Simulation summary

Al2TeS [P4/mmm] by DFT (PBEsol) -> density of states within about 0.4 eV of the Fermi energy 0.352 states/eV per atom, E_mix (ref. AlTe and AlS, both Fm-3m) 108.8 meV atom⁻¹
rhombohedral InYSe2 [R3m], (11-20) slab, 6.1 Å thin film by hybrid DFT (HSE06) -> computed bandgap 2.04 eV
AlB2-type chromium diboride, phosphorus-for-boron substitution, dopant: P, 6.25% by PBEsol+DMFT -> largest paramagnetic-state d-shell local moment at long times 1.310 Bohr magnetons, instantaneous d-shell moment (maximum over sites) 2.282 Bohr magnetons
trigonal Y2MgS3 [P-3m1], (10-10) slab, 9.8 Å thin film by MS0 (remark: doubtful: it includes the strain energy of another functional's geometry) -> γ_surf 1.18 J/m2
tetragonal Zn3AuIr2 [P4/mmm], (110) slab, 6.5 Å thin film by hybrid DFT (HSE06) -> electron work function 4.90 eV
trigonal CrMoC [P3m1] by PET-OMat-S (machine-learned potential) (remark: without LO-TO splitting) -> highest optical phonon frequency at Γ 653 cm⁻¹
Mg3Ni4P4 [C2/m], neutral Mg vacancy (6-fold site), 33-atom cell, from the pure elements by hybrid DFT (HSE06) (remark: doubtful: it includes the strain energy of another functional's geometry) -> defect formation enthalpy ΔH_f 1.51 eV
TaNb2WC4 [R3m], (11-20) surface, 4.7 Å film by r2SCAN+SOC -> computed bandgap 0.00 eV
rhombohedral ordered Hf3Nb3Sn0.5Si1.5 [R-3] by MACE-MPA-0 (machine-learned potential) -> Voigt–Reuss–Hill shear modulus 72.79 GPa, polycrystalline Young's modulus (Hill) 188.3 GPa, single-crystal elastic constant C11 238.0 GPa, single-crystal elastic constant C12 97.19 GPa, single-crystal elastic constant C13 111.6 GPa, single-crystal elastic constant C33 253.3 GPa
monoclinic Sn2Ni3CuSb [Cm], (010) slab, 4.0 Å thin film by SevenNet-l3i5 (machine-learned potential) -> γ_surf 0.92 J/m2
tetragonal W3VTa2 [P4/mmm], (110) slab, 6.7 Å thin film by PET-OMat-S (machine-learned potential) -> γ_surf 2.77 J/m2
orthorhombic Ga4IrCa [Pmma], (001) slab, 13.8 Å thin film by optB88-vdW -> density of states within about 0.2 eV of the Fermi energy 0.403 states/eV per atom
cubic Ni4Ru3FeNb4Mg4 [P-43m] by DFT (r2SCAN) -> heat of formation -0.13 eV/atom
Ca3W2N6 [I4/mmm], (101) surface, 7.6 Å film by DFT-LDA -> electron affinity (EA) 3.40 eV
orthorhombic magnesium selenate [Pnma], gold-for-magnesium substitution, on 1 of 8 sublattice sites by OFR2 (remark: doubtful: it includes the strain energy of another functional's geometry) -> ΔE_sub 7.28 eV
trigonal SnNbS2Se2 [P-3m1], neutral native sulfur interstitial, 24-site supercell by HSE06+D3(BJ) -> density of states within about 0.4 eV of the Fermi energy 0.159 states/eV per atom
monoclinic NbBiBa2O6 [C2/c], calcium-for-barium substitution (site 2 of 2), on 1 of 8 sublattice sites by optB88-vdW -> computed largest energy gap near the Fermi level 2.466 eV, computed electronic gap between occupied and empty levels 2.466 eV [lab value: NbBiBa2O6 (double perovskite, R-3): band gap = 2.8 eV (film, 300 K, UV-vis-NIR absorption)]
rhombohedral BiInSe2 [R-3m] by PET-OMat-S (machine-learned potential) -> heat of formation -0.39 eV/atom
trigonal ordered Ga0.75Al0.25P0.25Sb0.75 [P3m1], (11-20) slab, 6.3 Å thin film by HISS+SOC (remark: doubtful: this k-mesh is coarse for a metal) -> E_vac − E_VBM 5.57 eV
In4PAs2Sb [I-42m] by hybrid DFT (HSE06) -> computed bandgap 0.47 eV
wurtzite-stannite CdCu2SiSe4, tin-for-selenium substitution (site 2 of 3), on 1 of 16 sublattice sites by DFT-LDA -> computed largest energy gap near the Fermi level 0.217 eV, computed electronic gap between occupied and empty levels 0.217 eV
ZrNiAuAl [P-3m1], (10-10) surface, 7.4 Å film by hybrid DFT (HSE06) -> computed bandgap 0.00 eV
orthorhombic Ir5Fe [Cmmm], neutral iron vacancy, 48-site supercell by DFT (r2SCAN) -> mean radial shift ⟨Δr⟩ of the defect's first neighbours (negative if inward) -0.018 Å, maximum change in position of a host atom 0.026 Å
Hf2Zr3Se7Te3 [P1], As substituting for Se (site 4 of 7), 1 in 14 by GAM -> density of states within about 0.4 eV of the Fermi energy 0.193 states/eV per atom
Co3Cu5 [R-3m], (11-20) surface, 3.7 Å film by DFT (r2SCAN) (remark: doubtful) -> spin polarization near the Fermi level -42.34 %
tetragonal HgZn2SnS4 [P-42m] by DFT (r2SCAN) (remark: doubtful: the cell and its end members may not have kept one structure) -> E_mix (ref. SnHg3S4 and SnZn3S4, both P-43m) -8.015 meV atom⁻¹
trigonal AlTaN2 [P3m1], (11-20) slab, 7.8 Å thin film by HSEsol -> computed bandgap 0.00 eV
rhombohedral Bi2MnGeS6 [R3], neutral sulfur vacancy (2-fold site), 30-site supercell by rMS-RPBEl (remark: not the ground state; doubtful: the cells may differ in a second way, such as a distortion that only some of them made, so their differences needn't come from the stated change) -> computed electronic gap between occupied and empty levels 0.062 eV
BaCuGa2 [Cmcm] by WC (remark: doubtful: it includes the strain energy of another functional's geometry) -> heat of formation -0.38 eV/atom
trigonal ZnCd5S5Te [P3m1] by SCAN0 -> computed largest energy gap near the Fermi level 1.434 eV, computed electronic gap between occupied and empty levels 1.434 eV
tetragonal ordered Zr0.25Ti0.75Pd3 [P4/mmm], neutral palladium vacancy (site 3 of 5), 32-site supercell by r2SCAN+SOC -> density of states within about 0.4 eV of the Fermi energy 0.771 states/eV per atom
tetragonal Al9CuAgPt [P4mm], zinc-for-aluminum substitution (site 9 of 9), on 1 of 36 sublattice sites by DFT (r2SCAN) -> lattice parameter along the a axis 2.810 Å, unit cell dimension c 23.32 Å, doped-site bond distance d_avg, averaged over the 12 nearest neighbours 2.828 Å, relative change in mean atomic volume -0.282 %